Calculated properties

In4P3As in Amm2; PBEsol; first-shell As bond distance (max.): 2.612 angstrom
CoMo in Pm-3m, on the lattice of WMo; PBE; magnetic moment per atom: 1.17 Bohr magnetons per atom
AlGaInScO6 in R3, rhombohedral, -3% biaxial strain in the (0001) plane; PBE; elastic strain energy: 26.54 meV atom⁻¹; average in-plane stress (σxx + σyy)/2 (tensile > 0): -13.31 GPa
AlSc3O6 in R-3, rhombohedral; PBE (remark: doubtful); orientationally averaged effective hole mass (harmonic average): 2.705 m₀
Nb2CrCsO7 in Pmc21, orthorhombic; r2SCAN; magnetic moment per atom: 0.27 Bohr magnetons per atom
β-V2N in P-31m; PBE; DOS near EF (about ±0.2 eV): 0.567 states/eV per atom
ordered CdS0.75Te0.25 in P3m1, trigonal, -1.2% biaxial strain in the (0001) plane; r2SCAN; V/N: 27.3 Å^3/atom
Cd4ZnS3Se2 in R3m, +1.6% biaxial strain in the (0001) plane; r2SCAN; lattice constant a: 4.217 angstrom; cell parameter along the c axis: 50.75 angstrom; density: 4.903 g/cc; ⟨dNN⟩: 2.538 angstrom; shortest bond length from Se to its first coordination sphere: 2.446 angstrom; first-shell Se bond distance (max.): 2.645 angstrom
ordered Al0.5In1.5O3 in R3, rhombohedral; LDA (remark: doubtful); orientationally averaged effective hole mass (harmonic average): 2.371 m₀
3R-WS2 in R3m, +1.6% uniaxial strain along [11-20], other dimensions held; GFN1-xTB (tight binding); elastic strain energy: 2.699 meV atom⁻¹; uniaxial stress σ (positive in tension): 3.107 GPa
cubic LaAlO3 in Pm-3m, -2% uniaxial strain along [110]; PBE+D4; theoretical VBM–CBM gap: 3.09 eV [measured: unstrained LaAlO3 (R-3c): band gap 5.6 eV (single crystal, optical measurement)]
AlGa2ScO6 in R3, rhombohedral; r2SCAN; electron band mass: 0.38 m₀
Cu in Fm-3m; r2SCAN; V/N: 11.6 Å^3/atom [measured: volume 11.60 Å³/atom (diffraction)]
HfSiSe in P4/nmm, tetragonal; PBEsol; V/N: 17.5 Å^3/atom [measured: volume 18.27 Å³/atom (diffraction)]
ordered Na0.5Li0.5Cl in P4/mmm, tetragonal; PET-MAD-S 1.6 (machine-learned potential); single-crystal elastic constant C44: 16.66 GPa; Poisson's ratio (Voigt–Reuss–Hill average): 0.247; longitudinal wave velocity of the polycrystalline aggregate: 5.151 km s⁻¹; polycrystalline transverse sound velocity: 2.985 km s⁻¹; Debye temperature from elastic wave velocities: 365.7 K
Ba2H3NO6 in P-62m, hexagonal, -1% uniaxial strain along [0001]; PBE+D4; elastic strain energy: 0.338 meV atom⁻¹; uniaxial stress σ (positive in tension): -0.807 GPa
MoGdO4Br in P-1, triclinic; PBE+U; V/N: 18.9 Å^3/atom
Al3In2N2As3 in R3m, rhombohedral; PBEsol; ΔEf: -0.20 eV per atom
Cr3Nb2Zr3N8 in Pm, monoclinic; PBEsol; ΔEf: -1.18 eV per atom
Ni2CoFe in Pmma, orthorhombic; PBEsol; lattice constant a: 4.920 angstrom; cell parameter along the b axis: 3.475 angstrom; cell parameter along the c axis: 4.937 angstrom; density: 9.136 g/cc; ⟨dNN⟩: 2.450 angstrom; shortest bond length from Co to its first coordination sphere: 2.447 angstrom
ordered Cd0.5Hg0.5Te in P3m1, trigonal, +1.5% biaxial strain in the (0001) plane; PBEsol; elastic strain energy: 3.304 meV atom⁻¹; average in-plane stress (σxx + σyy)/2 (tensile > 0): 1.064 GPa
δ-WN, +2% biaxial strain in the (0001) plane, other dimensions held; SCAN; DOS near EF (about ±0.2 eV): 0.482 states/eV per atom; Fermi velocity averaged over the Fermi surface: 7.383 10⁵ m/s
β-GaCuO2; PBEsol+U; theoretical VBM–CBM gap: 0.33 eV [measured: band gap 1.47 eV (powder, diffuse reflectance absorption edge)]
Mg5Zn2O7 in C2/m; r2SCAN; electron band mass: 0.34 m₀
Ta2ZrGe2Si4 in C2, monoclinic; MACE-MPA-0 (machine-learned potential); V/N: 15.5 Å^3/atom
MoW2GeSi5 in Cm, monoclinic, -0.75% biaxial strain in the (001) plane; LDA (remark: doubtful); DOS near EF (about ±0.2 eV): 0.107 states/eV per atom
ZnLi in I41/amd, tetragonal; PBEsol; lattice constant a: 4.298 angstrom; cell parameter along the c axis: 6.053 angstrom; density: 4.296 g/cc; ⟨dNN⟩: 2.628 angstrom
BiTl2K in Fm-3m, cubic; PBEsol (remark: without LO-TO splitting); top zone-centre optical mode: 122 1/cm
InAlSbAs in Pmm2; PET-MAD-S 1.6 (machine-learned potential); ΔEf: -0.33 eV per atom
WC-type VN; PBEsol (remark: without LO-TO splitting); top zone-centre optical mode: 608 1/cm
Co8Ta3Ti in P-4m2, tetragonal, -1% biaxial strain in the (001) plane; PET-OMat-S (machine-learned potential); elastic strain energy: 2.811 meV atom⁻¹; average in-plane stress (σxx + σyy)/2 (tensile > 0): -3.636 GPa
NiSi2 in Fm-3m; PBE (remark: without LO-TO splitting); top zone-centre optical mode: 312 1/cm